Computed values

A15 V<sub>3</sub>Ir was studied in DFT (r2SCAN) (remark: without LO-TO splitting), where its highest zone-center phonon equals 344 cm⁻¹. MgZnO<sub>2</sub> (P-6m2, hexagonal) (-1% uniaxial strain along [1-100]) was studied in PET-OMat-S (machine-learned potential) (remark: without LO-TO splitting), where its highest zone-center phonon equals 495 cm⁻¹. CaCN2 (R-3m) was studied in PET-MAD-S 1.6 (machine-learned potential) (remark: without LO-TO splitting), where its highest zone-center phonon equals 1994 cm⁻¹. As measured, CaCN2 (R-3m) has a highest zone-centre phonon of 2031 cm⁻¹ (powder, IR absorption). white tin (Sn) (at 1 GPa) was studied in MACE-MPA-0 (machine-learned potential) (remark: without LO-TO splitting), where its highest zone-center phonon equals 116 cm⁻¹. In the lab, Sn (beta-Sn, body-centred tetragonal, I41/amd) at ambient pressure shows a highest zone-centre phonon of 125.1 cm⁻¹ (300 K, Raman scattering). hexagonal LiO (P6<sub>3</sub>/mmc, hexagonal) (at 1.5 GPa) was studied in DFT (PBEsol) (remark: without LO-TO splitting), where its highest zone-center phonon equals 831 cm⁻¹. In experiments on LiO (P63/mmc) at ambient pressure, the highest zone-centre phonon is 790 cm⁻¹ (powder, Raman). fluorite-type NiSi<sub>2</sub> was studied in DFT (PBEsol) (remark: without LO-TO splitting), where its highest zone-center phonon equals 331 cm⁻¹. anatase TiO<sub>2</sub> (I4<sub>1</sub>/amd, tetragonal) (+1.5% biaxial strain in the (110) plane) was studied in DFT (PBEsol) (remark: without LO-TO splitting), where its highest zone-center phonon equals 624 cm⁻¹. When unstrained TiO2 (anatase, I41/amd) is measured, the highest zone-centre phonon is 639 cm⁻¹ (powder, Raman). hexagonal close-packed Re (+2.4% biaxial strain in the (0001) plane, other dimensions held) was studied in EAM (force field) (remark: without LO-TO splitting), where its highest zone-center phonon equals 240 cm⁻¹. Within PET-OMat-S+D3(BJ) (machine-learned potential), 2H-SnS<sub>2</sub> (-1% biaxial strain in the (0001) plane) (remark: without LO-TO splitting) is found to have a highest zone-center phonon of 344 cm⁻¹. Experiment gives unstrained SnS2 (P-3m1) a highest zone-centre phonon of 339 cm⁻¹ (single crystal, room-temperature far-infrared reflectivity). Within PET-OMat-S (machine-learned potential), TaRuRhAl (P4mm, tetragonal) (remark: without LO-TO splitting) is found to have a highest zone-center phonon of 331 cm⁻¹. Within DFT (PBEsol), MgHgSe<sub>2</sub> (R3m, rhombohedral) (remark: without LO-TO splitting) is found to have a highest zone-center phonon of 270 cm⁻¹. rock-salt HfC (Fm-3m) was studied in DFT (PBEsol) (remark: without LO-TO splitting), where its highest zone-center phonon equals 452 cm⁻¹. Within DFT (PBEsol), K2AgP (Cmcm) (remark: without LO-TO splitting) is found to have a highest zone-center phonon of 302 cm⁻¹. GaSb (+2% biaxial strain in the (001) plane, other dimensions held) was studied in DFT (PBE) (remark: without LO-TO splitting), where its highest zone-center phonon equals 208 cm⁻¹. In the lab, unstrained GaSb (zinc blende, F-43m) shows a highest zone-centre phonon of 225.6 cm⁻¹ (Raman scattering). Within DFT (PBEsol), Mg<sub>3</sub>Sb<sub>2</sub> (P-3m1, trigonal) (-0.5% uniaxial strain along [11-20]) (remark: without LO-TO splitting) is found to have a highest zone-center phonon of 246 cm⁻¹. ScInGaN<sub>3</sub> (P3m1, trigonal) was studied in PET-OMAD-S (machine-learned potential) (remark: without LO-TO splitting), where its highest zone-center phonon equals 620 cm⁻¹. NbRuNiSi<sub>2</sub> (I-4m2, tetragonal) was studied in DFT (PBEsol) (remark: without LO-TO splitting), where its highest zone-center phonon equals 559 cm⁻¹. Within SevenNet-l3i5 (machine-learned potential), NiAs-type SnCu (at 2 GPa) (remark: without LO-TO splitting) is found to have a highest zone-center phonon of 210 cm⁻¹. InP (at 3 GPa) was studied in DFT (PBEsol) (remark: without LO-TO splitting), where its highest zone-center phonon equals 311 cm⁻¹. When InP (zinc blende, F-43m) at ambient pressure is measured, the highest zone-centre phonon is 305 cm⁻¹ (single crystal, 300 K, Raman scattering). Within PET-OMAD-S (machine-learned potential), InGaPAs (R3m, rhombohedral) (remark: without LO-TO splitting) is found to have a highest zone-center phonon of 336 cm⁻¹. Within PET-OMAD-S (machine-learned potential), sulvanite Cu3NbSe4 (P-43m) (remark: without LO-TO splitting) is found to have a highest zone-center phonon of 308 cm⁻¹. Within DFT (PBEsol), HfZr<sub>3</sub>N<sub>4</sub> (P-6m2, hexagonal) (remark: without LO-TO splitting) is found to have a highest zone-center phonon of 650 cm⁻¹. CuPt (P-6m2) was studied in DFT (PBEsol) (remark: without LO-TO splitting), where its highest zone-center phonon equals 237 cm⁻¹. Within DFT (PBEsol), cubic BaSnO<sub>3</sub> (at 20 GPa) (remark: without LO-TO splitting) is found to have a highest zone-center phonon of 768 cm⁻¹. Experiment gives BaSnO3 (cubic perovskite, Pm-3m) a highest zone-centre phonon of 723 cm⁻¹ (single crystal, LO3 mode, flux-grown, far-IR spectroscopy). Within DFT (PBEsol), magnesite (MgCO<sub>3</sub>) (R-3c, rhombohedral) (+0.5% biaxial strain in the (0001) plane) (remark: without LO-TO splitting) is found to have a highest zone-center phonon of 1443 cm⁻¹. When unstrained MgCO3 (R-3c) is measured, the highest zone-centre phonon is 1446 cm⁻¹ (single crystal, Raman). Within DFT (PBEsol), SrGe2 (P-3m1) (remark: without LO-TO splitting) is found to have a highest zone-center phonon of 222 cm⁻¹. In<sub>3</sub>NP<sub>2</sub> (P3m1, trigonal) was studied in DFT (PBEsol) (remark: without LO-TO splitting), where its highest zone-center phonon equals 491 cm⁻¹. half-Heusler HfNiSi was studied in PET-OMAD-S (machine-learned potential) (remark: without LO-TO splitting), where its highest zone-center phonon equals 305 cm⁻¹. Within PET-MAD-S 1.6 (machine-learned potential), HgGaO2 (P63/mmc) (remark: without LO-TO splitting) is found to have a highest zone-center phonon of 593 cm⁻¹. HfZr<sub>2</sub>CN<sub>2</sub> (I4mm, tetragonal) was studied in MACE-MPA-0 (machine-learned potential) (remark: without LO-TO splitting), where its highest zone-center phonon equals 512 cm⁻¹. Within DFT (PBEsol), Bi<sub>2</sub>O<sub>2</sub>S (P-3m1, trigonal) (remark: without LO-TO splitting) is found to have a highest zone-center phonon of 376 cm⁻¹. HfVNbN3 (I4mm) was studied in DFT (PBEsol) (remark: without LO-TO splitting), where its highest zone-center phonon equals 703 cm⁻¹.